Computed values

Calculations on Ga2 Sc1 [P6/mmm] with LDA yield a density of states within about 0.2 eV of the Fermi level of 0.410 states/eV per atom and a mean Fermi velocity of 5.605 10⁵ m/s.
With HSE06, we obtain for SrZrAu2 [P4/mmm] (on the lattice of SrZrPt2) a calculated band gap of 0.00 eV.
With MACE-MPA-0 (machine-learned potential), we obtain for La2 Mn2 O3 Te2 [I4/mmm] a lowest optical phonon at the zone centre (negative if imaginary) of 67.86 cm⁻¹.
With r2SCAN, we obtain for In1 La1 O3 [P6<sub>3</sub>/mmc] a volume of 15.7 Å³/atom. As measured, In1 La1 O3 (Pnma) has a volume of 13.97 Å³/atom (295 K, diffraction).
Calculations on Al2 Ga1 Lu1 Se6 [R3m] with r2SCAN+D3(BJ)-ATM (remark: doubtful: it includes the strain energy of another functional's geometry) yield a formation energy of -1.15 eV/atom.
Calculations on Al2 Ga1 In3 N6 [C2/m] with PBEsol yield a hole mass (harmonic mean over directions) of 0.577 m_e, a shear modulus (Hill average) of 124.3 GPa, a Young's modulus (Hill average) of 311.4 GPa, a Poisson's ratio (Hill average) of 0.252 and a longitudinal speed of sound in a polycrystal of 7.216 km/s.
With r2SCAN+D3(BJ), we obtain for Pt1 Se3 Ta1 Te1 [Cm] a shortest distance from Ta to its first shell of neighbours of 2.447 Å and a longest distance from Ta to its first shell of neighbours of 3.083 Å.
With AFQMC, we obtain for cubic CaSiO3 perovskite [Pm-3m] a cohesive energy of 6.091 eV/atom.